DFT results

Within HSE06, Ga₂SiO₄F₂ in Pnma, No. 62 is found to have a computed smallest direct band-gap energy E_g,dir of 6.09 eV, a computed band gap in the presence of spin-orbit coupling of 6.09 eV, a crystallographic density D_x of 4.79 g/cm^3 and a signed distance to the hull of all other phases (positive above) of 5 meV atom⁻¹. Within r2SCAN with independent particles and HSEsol's gap, Ca₂PdH₄ in I4/mmm, No. 139 (gap: own, wavelength: 589, thickness: 500) is found to have a polarization anisotropy of the absorption onset of 1.73 eV, an α(589 nm) of 63.20 per μm, a theoretical maximum solar cell efficiency for a film 500 nm thick of 11.9 % and an ε_∞ (IPA) of 10.92. Within r2SCAN, SrHfP2 in I-42d is found to have a volume per atom of 27.9 Å3/atom. La₃RhSn in Pnma, No. 62 was studied in r2SCAN, where its magnetic moment per atom equals 0.05 μB per atom. As measured, VFe (Pm-3m) has a volume of 12.32 Å³/atom (diffraction). Within r2SCAN, VFe in Pm3̄m, No. 221 is found to have a volume per atom of 12.6 Å3/atom. Within HSE06, with r2SCAN's spin-orbit correction, Ba₂Ag₂ThSe₅ in C2/m, No. 12 is found to have a computed band gap energy E_g of the photodiode material of 1.67 eV. Experiment gives Pb2O3 (P21/c) a formation enthalpy of -491.7 kJ/mol (298 K). Within HSE06, Pb2O3 in P21/c is found to have a heat of formation of -0.87 eV per atom. Within HSE06, on the structure from r2SCAN+U, MgFeO(BO₃) in Pnma, No. 62 is found to have an optical dielectric constant of 3.64. Within r2SCAN, Cu₂ZnSiSe₂S₂ in C2, No. 5 is found to have a volume per atom of 19.5 Å3/atom. Ti₃Co₄Cu in P4/mmm, No. 123 was studied in r2SCAN, where its heat of formation equals -0.27 eV per atom. Y2Rh9B6 in P6/mmm was studied in anisotropic Eliashberg theory in r2SCAN, where its r2SCAN superconducting critical temperature from the anisotropic Eliashberg equations with any spin–orbit coupling (SOC) correction applied equals 0.0 K. Within r2SCAN, the (112) surface plane of CaCu₂Si₂ in I4/mmm, No. 139 is found to have a surface energy σ of 1.22 J/m2. Li₇Mg₂ in P3̄1m, No. 162 was studied in r2SCAN, where its volume per atom equals 20.9 Å3/atom. In experiments on AgGaTe2 (I-42d), the band gap is 1.32 eV and the band gap is 1.32 eV (chalcopyrite, 298 K, direct). Within HSE06, chalcopyrite AgGaTe₂ is found to have a computed smallest direct band-gap energy E_g,dir of 1.23 eV and a computed band gap in the presence of spin-orbit coupling of 1.01 eV. Co3Zn5 in P4/mmm was studied in r2SCAN, where its magnetic moment per atom equals 0.58 μB per atom. Within r2SCAN, the (101) surface plane of Sr₅Bi₂O₂ in P4/mmm, No. 123 is found to have an E_vac − E_VBM of 3.38 eV.